Calculations on CuAl3As2Te2 (P-4m2) with r²SCAN+rVV10 yield a ΔHf of -0.49 eV per atom.

With PBE0, we obtain for K2Cd2Ge2O7 (C2221) a static dielectric constant ε0 of 7.6.

Calculations on YCuSb2(102) (P4/nmm) with r²SCAN yield a surface energy per unit area of 0.70 J m⁻².

With r²SCAN, we obtain for Zn2SiTe4 (I-4) (temperature: 300, grain: 20) a κL along the highest-κ direction at room temperature (r2SCAN, BTE) of 5.94 W/(m K), an average lattice thermal conductivity κL at room temperature without isotope scattering (Boltzmann transport equation, r2SCAN) of 5.54 W/(m K), a τ_4ph⁻¹/τ_tot⁻¹ for heat-carrying modes (r2SCAN-BTE, T = 300 K) of 8.1 %, a phonon mean-free-path at a normalised accumulated thermal conductivity of 0.5 at room temperature (Peierls–Boltzmann equation, r²SCAN) of 79.0 nm, a phononic thermal conductivity κph parallel to the crystallographic a axis at room temperature from the BTE at the r2SCAN level of 5.94 W/(m K) and a BTE-calculated b-direction phonon thermal conductivity κph at room temperature in r2SCAN of 5.94 W/(m K).

Calculations on TaGa3 (I4/mmm) with r²SCAN yield a magnetic moment of 0.00 μB per atom.

With r²SCAN, we obtain for Li7NbO6(001) (P1) (remark: may be polar) a surface energy per unit area of 0.78 J m⁻².

With r²SCANh, of the electrons alone, at long wavelengths, we obtain for BaErAgS3 (C2/m) a birefringence Δn of 0.026 and an optical refractive index of 2.385.

With HSE06, we obtain for ordered Cd0.75Zn0.25Se (P-43m) a lattice thermal conductivity κa at room temperature (Boltzmann transport, HSE06 hybrid functional) of 6.92 W/(m K), a b-axis lattice thermal conductivity at room temperature (HSE06, phonon BTE) of 6.92 W/(m K), a lattice part of the thermal conductivity parallel to c at room temperature (Boltzmann transport theory, HSE06 hybrid DFT) of 6.92 W/(m K), a Λ50 at room temperature (phonon BTE, HSE06) of 179.2 nm, a directionally averaged lattice thermal conductivity κL of the isotopically pure crystal at room temperature from the HSE06 phonon BTE of 7.03 W/(m K) and a Γ_4ph/Γ_total of heat-carrying modes (300 K, BTE, HSE06) of 19.1 %.

With r²SCAN+rVV10, we obtain for HfSiO4(310) (I41/amd) a surface energy per unit area of 1.62 J m⁻².

With anisotropic Eliashberg theory in r²SCAN, we obtain for Nd2Zn15Ge2 (R-3m) a Tc (anisotropic Eliashberg, r2SCAN, any SOC correction included) of 0.3 K.

With optB86b-vdW, we obtain for TiSb2H (R3m) a ΔHf of -0.25 eV per atom.

With r²SCAN, we obtain for K2ZnO2 (Ibam) an average volume per atom of 16.7 Å³ per atom.

Calculations on PdSnSe (P213) with r²SCAN yield an average volume per atom of 21.2 Å³ per atom.

Calculations on ordered Zr0.75Ti0.25O2(100) (I-42m) with r²SCAN yield a surface energy per unit area of 1.51 J m⁻².

Calculations on Mg2Zr5O12 (P-1) with r²SCAN yield a ΔHf of -3.54 eV per atom.

Calculations on YScSe3 (Cmcm) with perturbation theory (r²SCAN) yield an ion-clamped dielectric constant passed to AMSET of 8.9.

Calculations on AlSbO3 (R-3) with HSE06+D3 yield a computed band gap of 3.68 eV.

With Boltzmann equation in r²SCAN+U, with Li's mass set to 1.5, we obtain for Li4Mn3O8 (R-3m) (temperature: 300, mass of: Li, mass: 1.5) a mean relative phonon linewidth at room temperature (BTE, r2SCAN+U, one element's mass changed) of 1.34 %, an off-diagonal fraction of the phonon thermal conductivity at room temperature in an r2SCAN+U BTE calculation with the mass of one atomic species changed of 1.68 %, a four-phonon scattering fraction for heat-carrying phonons at room temperature (BTE, r2SCAN+U, one element's mass changed) of 3.3 % and a phonon mean free path at 50% cumulative lattice thermal conductivity at room temperature (BTE, r2SCAN+U, one element's mass changed) of 59.0 nm.

With phonons at Γ and the response to a field (r²SCAN), we obtain for chalcopyrite LiAlTe2 a static permittivity entered in the AMSET transport calculation of 7.7 and an effective PO phonon energy ħω_PO of 40 meV.

Calculations on soda niter (NaNO3) with r²SCAN+rVV10 yield a ΔHf of -1.05 eV per atom. In the lab, it shows a formation enthalpy of -467.9 kJ/mol, or -0.9699 eV/atom (298 K).

Calculations on MgAlCrO4(110) (Imma) with r²SCAN+U yield a valence band maximum below the vacuum level of 5.19 eV.

With r²SCAN+rVV10, we obtain for Ge8Te7Se (R3m) a shear modulus μ of 28 GPa and a Young modulus of 66 GPa.

Calculations on RbNa2CrO4 (P21/m) with r²SCAN+U yield a ΔHf of -1.95 eV per atom.

Calculations on GdNi (Cmcm) with r²SCAN yield a ΔHf of -0.32 eV per atom. Experiment gives it a formation enthalpy of -60 kJ/mol (by direct synthesis calorimetry).

With r²SCAN, we obtain for NdZnAsO (P4/nmm) an average volume per atom of 18.4 Å³ per atom.

With HSE06+D3, we obtain for Ag2GeTeSe2 (Cmc21) (remark: with a line 86% as strong at 264 cm⁻¹) a strongest IR-active phonon frequency from the HSE06 hybrid functional of 309 1/cm.

Calculations on Li2ZrCl6 (P-31m) with r²SCAN yield a shear modulus μ of 19 GPa and a Young modulus of 47 GPa.

Calculations on ordered In0.125Al0.875As (F-43m) (temperature: 300, mass of: In, mass: 4.0) with Boltzmann equation in r²SCAN+rVV10, with In's mass set to 4 yield a Tr(κph)/3 at room temperature from the phonon Boltzmann equation at the r2SCAN level, with one atomic species assigned a different mass of 63.97 W/(m K), a maximum directional κL at room temperature from the r2SCAN phonon Boltzmann transport equation with one element's mass modified of 63.97 W/(m K), a smallest principal component of the lattice thermal conductivity tensor at room temperature from the Boltzmann transport equation with r²SCAN and a modified mass for one element of 63.97 W/(m K), a ratio of maximum to minimum directional lattice thermal conductivity at room temperature from the Boltzmann transport equation with r2SCAN and an altered atomic mass for one element of 1.00, a direction-averaged κL at room temperature without isotope scattering (r2SCAN phonon BTE, modified atomic mass for one element) of 63.97 W/(m K) and a mean fractional linewidth ⟨Γ/ω⟩ at room temperature from the phonon BTE (r2SCAN, one element assigned a different mass) of 0.28 %.

Calculations on Ga3S4 (P-43m) with r²SCAN+rVV10 yield a plasma energy (minimum over polarisation directions) of 3.52 eV, a ratio of the second-largest to the largest principal plasma energy of 1, a solar absorptance αs (flat surface) of 62 %, a daylight transmittance at a film thickness of 10 nm of 96 %, a −Re(ε)/Im(ε) at a wavelength of 633 nm of 0.00 and a reflectance R at λ = 633 nm of 3 %.

Calculations on HfNbC2 (R-3m) with the Boltzmann equation for a metal (on r²SCAN's electron-phonon coupling, with PBEsol's spin-orbit correction) yield an electron λ_mfp (300 K, r2SCAN, any SOC correction applied) of 5.1 nm, a r2SCAN electron-phonon resistivity at room temperature, SOC-corrected where applicable of 21.56 micro-ohm cm, a 300 K resistivity of 8-nm-wide square nanowires from r2SCAN, corrected for spin-orbit interaction where applicable of 34.6 micro-ohm cm, a Drude relaxation time at room temperature of 6.67 fs, a maximum-to-minimum directional resistivity ratio from r2SCAN with any spin-orbit coupling correction of 1.14 and a lowest principal value of ρe-ph at room temperature from r2SCAN with any correction for spin-orbit interaction of 19.77 micro-ohm cm.

With r²SCAN, we obtain for Er3Ni6Sn5(012) (Immm) (spin-unpolarized) a workfunction of 3.98 eV.

With an optimally tuned hybrid with spin-orbit coupling, we obtain for Mg2HgZnSe4 (I-42m) a computed band gap of 2.67 eV.